formula, space group, case, observed, method, remark, result
Sb4Te2S, R-3m, (10-14) surface, -, r²SCAN+rVV10, perhaps lowered by a distortion, surface energy 0.49 J/m2
Cu2CdGeTeS3, Cm, (010) surface, -, r²SCAN+rVV10, -, surface energy 0.62 J/m2
scandium monogermanide, Cmcm, -, -, linear response in r²SCAN, -, electron-phonon coupling λ 0.27
Ag2CdGeTe4, I-4, -, -, G0W0@r²SCAN (with r²SCAN's spin-orbit coupling added), -, calculated least direct gap by G0W0 with spin-orbit coupling 0.59 eV; calculated excess of the least direct gap over the band gap by G0W0 with spin-orbit coupling 0.00 eV
Cu2ZnIn2S5, Cm, -, -, r²SCAN+rVV10, -, calculated Kane energy of the transition across the least direct gap 0.71 eV
Y4TeS2, R-3m, -, -, r²SCAN+rVV10, -, volume 25.4 Å³/atom
MgSnP2, I-42d, -, -, "AMSET without the carriers' screening of phonons (r²SCAN's bands fitted to HSE06's, with spin-orbit coupling)", -, mobility of electrons at 900 K by AMSET 71 cm²/(V s); peak power factor with electrons at 900 K by AMSET 38.2 μW/(cm K²); Seebeck coefficient with 10¹⁹ electrons per cm³ at 900 K by AMSET -339 μV/K; peak figure of merit with electrons at 900 K for an assumed lattice 0.91; mobility of electrons at 900 K by AMSET along the second-best axis 71 cm²/(V s); rate at which polar phonons scatter electrons in the pure crystal at 900 K 71.2 per ps
scandium monosilicate, P-1, -, -, r2SCAN meta-GGA, -, formation energy -3.55 eV/atom
Y4AsS3, I4/mmm, -, -, r2SCAN meta-GGA, -, density 4.96 g/cm³; energy above competing phases -1 meV/atom; cohesive energy 5.69 eV/atom; states at Fermi level 0.41 per eV per atom
pyrochlore La2Hf2O7, Fd-3m, -, density 7.84 g/cm³ (pyrochlore), HSEsol, -, calculated least direct gap 5.86 eV; density 8.14 g/cm³; energy above competing phases -69 meV/atom
cubic Laves phase HfV2, -, -, bulk modulus 117 GPa (sound velocity), DFT (PBEsol), -, bulk modulus 156 GPa
Mg2ZnAs2, P3m1, -, -, Boltzmann equation in the hybrid HSE06, -, "share of the lattice thermal conductivity that is tunnelling between modes at 300 K by the Boltzmann equation in HSE06 12.87 %; ratio of the best direction's lattice thermal conductivity to the worst's at 300 K by the Boltzmann equation in HSE06 1.64; lattice thermal conductivity in its worst direction at 300 K by the Boltzmann equation in HSE06 1.21 W/(m K); mean width of the phonons, as a share of their frequency, at 300 K by the Boltzmann equation in HSE06 4.34 %; mean lattice thermal conductivity in HSE06 at 300 K 1.73 W/(m K)"
AuSb3, R-3m, (10-14) surface, -, r²SCAN+rVV10, -, work function 4.31 eV
Ho2Rh6B, Fm-3m, -, -, r²SCAN with the coupling to phonons, -, "Sommerfeld coefficient γ in r2SCAN, with any correction for spin-orbit coupling 16.08 mJ/(mol K²)"
CrVO4-type indium orthophosphate, -, -, "refractive index 1.618 (orthorhombic, middle principal value)", "HSE06, of the electrons alone, at long wavelengths", -, birefringence 0.023; refractive index 1.710
WAlSi, P3212, -, -, "Ziman's formula (on r²SCAN's electron-phonon coupling, with PBEsol's spin-orbit correction)", -, "rise of the phonon-limited resistivity with temperature at 300 K in r2SCAN, with any correction for spin-orbit coupling 0.387 % per K"
simple cubic barium bismuth oxide, -, -, "BaBiO3 (monoclinic distorted perovskite, C2/m): highest zone-centre phonon 570 cm⁻¹ (Raman scattering)", "r²SCAN, harmonic", -, "lowest optical phonon at Γ (negative if imaginary) by r2SCAN 59 cm⁻¹; highest phonon at Γ without the LO shift by r2SCAN 439 cm⁻¹; lowest phonon among the waves that double the cell (negative if imaginary) by r2SCAN -295 cm⁻¹; most imaginary phonon (negative, or 0 if there is none) by r2SCAN -295 cm⁻¹; top of the phonon spectrum by r2SCAN 533 cm⁻¹; frequency of the octahedra's tilt (negative if imaginary) by r2SCAN -121 cm⁻¹"
zinc monoselenide, P63mc, -, "ZnSe (cubic, F-43m): density 5.262 g/cm³ (single crystal, 298 K); ZnSe (zincblende, F-43m): band gap 2.82 eV (direct)", HSE06 hybrid DFT, -, calculated least direct gap 2.34 eV; density 5.17 g/cm³; energy above competing phases -539 meV/atom
hexagonal niobium disilicide, -, -, -, r2SCAN meta-GGA, -, root-mean-square Fermi velocity 4.46 10⁵ m/s; plasma frequency along a 3.11 eV; plasma frequency along b 3.11 eV; plasma frequency along c 4.02 eV
AgPbI3, Cmc21, -, -, HSE06+D3, -, calculated least direct gap 3.06 eV; density 6.13 g/cm³; energy above competing phases 35 meV/atom
Sc2TeS2, Immm, -, -, the Bethe-Salpeter equation for an X-ray absorption spectrum (on r²SCAN's bands), -, cross-section at the first peak of the S K edge by the Bethe-Salpeter equation 0.19 Mb
CuGaSeS, I212121, -, -, "r²SCAN with independent particles and HSE06's gap, where absorption reaches 1 per μm", -, photon energy at which absorption reaches 1 per μm 1.83 eV
TlIn4, I4/m, start: r²SCAN, -, G0W0@r²SCAN, -, lifetime of electrons at 2 eV by G0W0 10.8 fs; inelastic mean free path of electrons at 2 eV by G0W0 16.9 nm; lifetime of holes at 2 eV by G0W0 9.3 fs; inelastic mean free path of holes at 2 eV by G0W0 11.1 nm; inelastic mean free path of electrons at 5 eV by G0W0 3.3 nm
SrV2O6, Pnma, -, -, "AMSET without the carriers' screening of phonons (r²SCAN's bands fitted to HSE06's, with spin-orbit coupling)", -, share of polar phonons in the pure crystal's scattering of electrons at 900 K 98 %; ratio of the best axis's peak power factor with electrons at 900 K by AMSET to the worst axis's at that doping 148.5; peak power factor with electrons at 900 K by AMSET along the best axis 4.5 μW/(cm K²); conductivity with 10¹⁹ electrons per cm³ at 900 K by AMSET 0.00 S/cm; mobility with 10¹⁹ electrons per cm³ at 900 K by AMSET 0.0 cm²/(V s)